Computed values

Within MACE-MPA-0 (machine-learned potential), Ca2TiSiO6 in P4/mmm (-1.5% uniaxial strain along [001]) is found to have a volume of 10.4 Å3/atom. Measurements on unstrained Ca2TiSiO6 (Fm-3m) find a volume of 10.17 Å³/atom (diffraction). Cr2AlNbSe6 in R3 (-0.75% equibiaxial strain in (0001)) was studied in revPBE, where its net magnetic moment μ equals 0.41 μ_B/atom. Within DFT-PBEsol, MgScS2I in I-4m2 is found to have a computed bandgap energy of 2.03 eV. K2TaNbO6 in P4/mmm was studied in DFT-PBEsol, where its computed bandgap energy equals 1.57 eV. As measured, KTa0.5Nb0.5O3 (alloy) has a band gap of 3.6 eV. Within DFT-r2SCAN, a sheet of GaTe (+3% uniaxial strain in its plane, at right angles to a shortest lattice vector) is found to have an energy relative to the unstrained structure of 5.871 meV atom⁻¹ and a uniaxial stress (tension positive) of 1.815 N/m. InAl2AsP2 in Cm was studied in DFT-PBEsol, where its minimum optical phonon frequency ω_min at the Γ point (imaginary modes negative) equals 77.43 cm-1, its mean electronic dielectric constant ε∞ equals 9.597 and its directionally averaged long-wavelength refractive index equals 3.098. In5GaN6 in Cm (ε = +1.6% along [001], all other strain components zero) was studied in DFT-PBEsol (remark: doubtful: the gap is so narrow that the bands may be crossed or inverted), where its computed minimum direct band gap equals 0.034 eV. K3AgCr2O8 in P-3m1 (+3.38% shear strain between [0001] and [1-100]) was studied in DFT-PBE, where its nearest-neighbor distance averaged over all atoms equals 1.939 angstrom, its shortest Ag–X distance (X in the first shell) equals 2.389 angstrom and its distance from Ag to its farthest first-shell neighbor equals 2.481 angstrom. ZrSi5C4Ge2 in R3 was studied in MACE-MPA-0 (machine-learned potential), where its minimum optical phonon frequency ω_min at the Γ point (imaginary modes negative) equals 102.2 cm-1. Within DFT-PBEsol, Fe2CoMn in R-3m (remark: doubtful) is found to have an E_form of 0.04 eV/atom. La4BiSb3 in Pm-3m (-1.5% uniaxial strain along [001]) was studied in SevenNet-0 (machine-learned potential), where its volume equals 35.2 Å3/atom. Within MACE-MPA-0 (machine-learned potential), Cd2Hg2S3Te in P3m1 (remark: without LO-TO splitting) is found to have an ω_max(Γ) of 256 cm-1.